First-principles data

| Compound | Symmetry | Case | Theory | Remark | Result | experiment |
|---|---|---|---|---|---|---|
| tetragonal PbO2 | I4/m | - | rSCAN | - | calculated energy band gap 0.62 eV | PbO2 (β, P42/mnm): optical gap = 1.7 eV |
| triclinic Pb6SbSnS8 | P1 | far configuration | HSE06 | - | calculated energy gap between occupied and unoccupied states 0.000 eV | - |
| cubic Ir7Pt | Fm-3m | neutral Pt_Ir defect (next to 10 Ir and 2 Pt), 32-atom supercell, Pt-rich conditions | MACE-MPA-0 (machine-learned potential) | - | defect formation enthalpy ΔHf 0.15 eV | - |
| chalcopyrite AgInS2 | I-42d | Zr_Ag defect, substitution level 1/10 | r²SCAN+D3(BJ)-ATM | doubtful: the moment doesn't fit the electron count, so bands are partly filled on this k-mesh | total spin moment ms of the cell 2.037 Bohr magnetons; maximum local spin moment 0.764 Bohr magnetons | - |
| hexagonal ScCu5 | P6/mmm | Pd_Cu defect (6-fold site), with 10% palladium | r²SCAN | - | a-axis lattice constant 4.838 Å; lattice constant c 4.144 Å; mean dopant-site bond length (CN = 6) 2.544 Å; relative change in volume per atom 2.416 % | - |
| tetragonal GdBi2O4Cl | P4/mmm | - | DD-PBE0 | - | calculated largest eigenvalue gap in the neighborhood of the Fermi level 2.446 eV; calculated energy gap between occupied and unoccupied states 2.446 eV; maximum local spin moment 6.824 Bohr magnetons | band gap = 2.34 eV (powder, diffuse reflectance) |
| B1 PbTe | - | Pd_Pb defect, substitution level 1/16 | r²SCAN | - | substitution energy E_sub 1.94 eV | - |
| orthorhombic Mg2Cd3S3Se2 | Imm2 | - | HSE06 | - | formation enthalpy -1.07 eV/atom | - |
| orthorhombic GaAl4P2As3 | Imm2 | - | PET-OMat-S (machine-learned potential) | - | volume 22.4 Å^3/atom | - |
| monoclinic UCrO4 | P21/c | (001) surface plane, film thickness 10.7 Å | MS-PBEl | - | ionization potential (IP) 3.48 eV | - |
| orthorhombic Cs4Ca2Cl4IBr3 | Amm2 | - | PBEsol | - | volume 37.2 Å^3/atom | - |
| LuH2Br | R-3m | sheet, 2 layers | r²SCAN+D4+SOC | - | ionization potential (IP) 4.89 eV | - |
| orthorhombic Au3SnBi2 | Fmmm | - | HISS | - | calculated energy band gap 0.00 eV | - |
| hexagonal Ti3Nb3GeSi2 | P-62m | - | PBEsol | - | elastic constant C33 247.2 GPa; elastic constant C44 106.4 GPa; Poisson's ratio from the Hill-averaged bulk and shear moduli 0.288; speed of sound (longitudinal, polycrystalline) 6.750 km s⁻¹; vt (polycrystal) 3.685 km s⁻¹; Debye temperature from elastic wave velocities 488.3 K | - |
| trigonal NaCuClI | P3m1 | neutral Na_i defect, 36-atom supercell, referenced to the pure elements | N12 | doubtful: it includes the strain energy of another functional's geometry | defect formation enthalpy ΔHf 0.76 eV | - |
| tetragonal ZnGa5O8 | I-4m2 | neutral V_Ga defect (6-fold site), 28-atom supercell, referenced to the pure elements | HSE06 | doubtful: it includes the strain energy of another functional's geometry | defect formation enthalpy ΔHf 2.14 eV | - |
| tetragonal Pt3Ag2 | I4/mmm | - | HISS | - | calculated energy band gap 0.00 eV | - |
| TaW3Mo4 | Immm | (100) surface, 7.9 Å film | HISS | doubtful: it includes the strain energy of another functional's geometry | γ_surf 4.26 J/m² | - |
| tetragonal FePtNi2 | P4/mmm | - | r²SCAN | - | average DOS within approximately ±0.4 eV of the Fermi level 0.606 states/eV per atom; spin polarization near the Fermi level -60.37 %; maximum local spin moment 3.375 Bohr magnetons | - |
| hexagonal Ba4OBr6 | P63mc | Sr_Ba defect (10-fold site), substitution level 1/16 | DD-r²SCANH | - | calculated largest eigenvalue gap in the neighborhood of the Fermi level 7.101 eV; calculated energy gap between occupied and unoccupied states 7.101 eV | - |
| B1 ScN | - | Pd_Sc defect, substitution level 1/16 | PET-OMat-S+D3(BJ) (machine-learned potential) | - | substitution energy E_sub 6.14 eV | - |
| HfTa2Pt2S10 | P-1 | - | BEEF-vdW | - | average DOS within approximately ±0.4 eV of the Fermi level 0.296 states/eV per atom | - |
| wurtzite-stannite Cu2CdSnS4 | - | - | r²SCAN | doubtful: the result may have an error that comes from the set-up or the analysis | calculated largest eigenvalue gap in the neighborhood of the Fermi level 0.607 eV | Cu2CdSnS4 (I-42m): band gap = 1.38 eV |
| monoclinic Cu2NiSnO4 | P2/m | Mg_Cu defect (site 1 of 2), substitution level 1/8 | r²SCAN | - | a-axis lattice constant 5.350 Å; unit cell dimension b 3.165 Å; lattice constant c 6.071 Å; mean dopant-site bond length (CN = 2) 1.901 Å; relative change in volume per atom 1.441 % | - |